When Pt substituting for W in D019 WIr3 [P63/mmc] (1 in 6) is calculated with MACE-MPA-0 (machine-learned potential), the energy of substitution is 1.78 eV.

When BaGa4 [I4/mmm] is calculated with DFT (r2SCAN), the lattice parameter along the a axis is 4.571 angstrom, the cell length c is 10.70 angstrom, the D_calc is 6.180 g cm⁻³, the average nearest-neighbor distance is 2.805 angstrom and the min. internuclear distance is 2.603 angstrom. In the lab, BaGa4 (I4/mmm) shows a = 4.566, c = 10.778 Å (powder X-ray diffraction).

We ran DFT-PBEsol on a freestanding sheet of V2Hf2S4Te3Se and found that its net magnetization is 0.20 Bohr magnetons per atom.

We ran MVS on Ni4CaGe6(001) [#121] (4.4 Å thick layer) and found that its WF is 4.65 eV.

We ran v2-sregTM on the (110) surface of LaZnAl [C2/m] (7.9 Å film) and found that its DOS within ~0.2 eV of EF is 0.821 states/eV per atom.

When a neutral In-on-Cu antisite in Cu4InSb [F-43m] (24-atom cell, from the pure elements) is calculated with DFT (r2SCAN) (remark: doubtful), the ΔEf is 0.27 eV.

When CoZn3Te4O12 [#2] is calculated with DFT (r2SCAN) (remark: doubtful), the hole eff. mass (directional harmonic avg.) is 6.077 m_0.

When MoW2Nb2(010) [#42] (9.0 Å thick layer) is calculated with DFT (r2SCAN), the WF is 4.64 eV.

When the (110) surface of V5Sb4 [I4/m] (13.8 Å film) is calculated with DFT-PBEsol, the E_surf is 0.70 J/m².

We ran DFT-PBEsol on Fe replacing Co (site 3 of 3) in Co7IrSi8 [#146] (1 out of 14) and found that its DOS within ~0.4 eV of EF is 0.508 states/eV per atom.

We ran r²SCAN+D3(BJ)-ATM on Ga substituting for In in Pt8In2P [Cmmm] (1 in 6) and found that its energy of substitution is 0.11 eV.

We ran DFT-PBEsol on MnTl2Cl6 [#225] and found that its net magnetization is 0.33 Bohr magnetons per atom.

When Br replacing Te in Mo2Se3Te [#187] (1 out of 6) is calculated with MACE-MPA-0+D3(BJ) (machine-learned potential), the energy of substitution is -0.25 eV.

When SnInAu4Sb2(100) [#139] (14.1 Å thick layer) is calculated with optB88-vdW, the WF is 4.73 eV.

We ran hybrid DFT (HSE06) on CuAu2Y3Mg3(10-10) [#189] (6.5 Å thick layer) and found that its computed band-gap energy is 0.00 eV.

When P replacing N (site 2 of 3) in V2Ti6CN3 [#8] (11.1% P-doped) is calculated with DFT (r2SCAN), the DOS within ~0.4 eV of EF is 0.632 states/eV per atom.

When Ga2GeSe [I-42d] is calculated with DFT-PBEsol, the effective mass of electrons is 0.02 m_0.

We ran DFT (r2SCAN) on a neutral Yb vacancy in cubic Laves phase Rh2Yb (24 atoms per supercell) (remark: doubtful; 4f moments left out) and found that its total spin moment per cell is 2.934 Bohr magnetons.

When ZnCaSrAs2 [#36] is calculated with hybrid DFT (HSE06), the volume per atom is 25.3 Å³ per atom.

We ran SOGGA on Sn substituting for Ge in Ca3PdGa3Ge2 [P31m] (1 in 6) and found that its DOS within ~0.4 eV of EF is 0.343 states/eV per atom.

When PdLaP(11-20) [#194] (6.3 Å thick layer) is calculated with hybrid DFT (HSE06), the computed minimum direct energy gap is 0.375 eV.

We ran HSE12s on Pt3Ba [#166] and found that its computed band-gap energy is 0.00 eV.

We ran DFT (LDA) on Mn replacing Ni in Ni3Mg2As [#166] (1 out of 12) (remark: doubtful: it includes the strain energy of another functional's geometry) and found that its energy of substitution is 0.91 eV.

We ran PET-MAD-S 1.6 (machine-learned potential) on the (100) surface of FrLiZnPo2 [I-4m2] (6.8 Å film) and found that its E_surf is 0.35 J/m².